DFT results

Task: estimate the PBE result for PtHfSi [Pnma].
Answer: theoretical E_gap 0.00 eV

Q: What does r2SCAN give for monoclinic Cu2GeS3 [Cc]?
A: The E_form is -0.40 eV atom⁻¹.
In the lab, it shows a formation enthalpy of -226 kJ/mol (298 K, EMF).

Task: estimate the r2SCAN with independent particles and HSE06's gap, at long wavelengths result for B2O3 [Fdd2] (gap: HSE06, wavelength: 589, thickness: 500).
Answer: n(0) (IPA) 1.55 and zero-frequency birefringence at the independent-particle level 0.139
Measurements on B2O3 (amorphous) find a refractive index of 1.459 (glass). Measurements on B2O3 (hexagonal, P3121) find a size of the birefringence of 0.033.

Task: estimate the r2SCAN result for LuGdSeS [R3m].
Answer: theoretical E_gap 0.00 eV

Q: What does r2SCAN+rVV10 give for BiGdI6 [P-31c]?
A: The mass density is 5.44 g cm⁻³, the energy above the convex hull of competing phases is 4 meV per atom and the cohesive energy is 2.99 eV atom⁻¹.

Task: estimate the r2SCAN+U result for Sc2Mn4Ca3O11 [C2/m].
Answer: theoretical E_gap 0.61 eV

Task: estimate the r2SCAN result for NaFeSiF7 [Imma].
Answer: average volume per atom 13.4 Å³ per atom

Task: estimate the r2SCAN result for NaSiH3 [Pnma].
Answer: shear modulus of elasticity 10 GPa and Young's modulus (Y) 24 GPa

Q: What does r2SCAN give for OsP4 [C2221]?
A: The magnetic moment is 0.00 μB per atom.

Task: estimate the r2SCAN+U result for FeZn4O5 [Aem2].
Answer: average volume per atom 12.4 Å³ per atom

Task: estimate the r2SCAN+rVV10 result for AlMn2RbO6 [Cm] (remark: the magnetic order is undecided).
Answer: magnetic moment 0.60 μB per atom

Task: estimate the r2SCAN+rVV10 result for RuCrBa2O6 [Fm-3m].
Answer: average volume per atom 12.4 Å³ per atom

Task: estimate the r2SCAN result for TcTaTi [P3m1].
Answer: average volume per atom 16.1 Å³ per atom

Task: estimate the PBE0 result for KCO2F [Cm].
Answer: theoretical E_gap 7.84 eV

Q: What does HSE06 give for Cs4BiSbCl12 [R-3m]?
A: The theoretical E_gap is 0.00 eV.

Task: estimate the r2SCAN+rVV10 result for SiTe2O6 [P21].
Answer: theoretical E_gap 3.76 eV

Q: What does HSE06 give for PbFeO(BO3) [Pnma]?
A: The E_form is -1.73 eV atom⁻¹.

Task: estimate the PBE result for CuO [P6222].
Answer: average volume per atom 10.2 Å³ per atom
When CuO (C2/c) is measured, the volume is 10.13 Å³/atom (diffraction).

Task: estimate the PBE result for Ni3SmGe2 [P6/mmm].
Answer: E_form -0.51 eV atom⁻¹

Task: estimate the r2SCAN+rVV10 result for NaOH [P4/nmm].
Answer: theoretical minimum direct band gap 4.21 eV

Task: estimate the r2SCAN result for SbBO3 [P-1] (non-spin-polarized).
Answer: E_form -1.95 eV atom⁻¹

Q: What does r2SCAN+U give for Mn7O6Cl2 [P2]?
A: The theoretical minimum direct band gap is 1.53 eV.

Task: estimate the r2SCAN result for Rh3Li2B2 [Pbam].
Answer: average volume per atom 11.0 Å³ per atom

Task: estimate the r2SCAN result for ClF5 [I4].
Answer: mass density 2.48 g cm⁻³, energy above the convex hull of competing phases 5 meV per atom and cohesive energy 1.61 eV atom⁻¹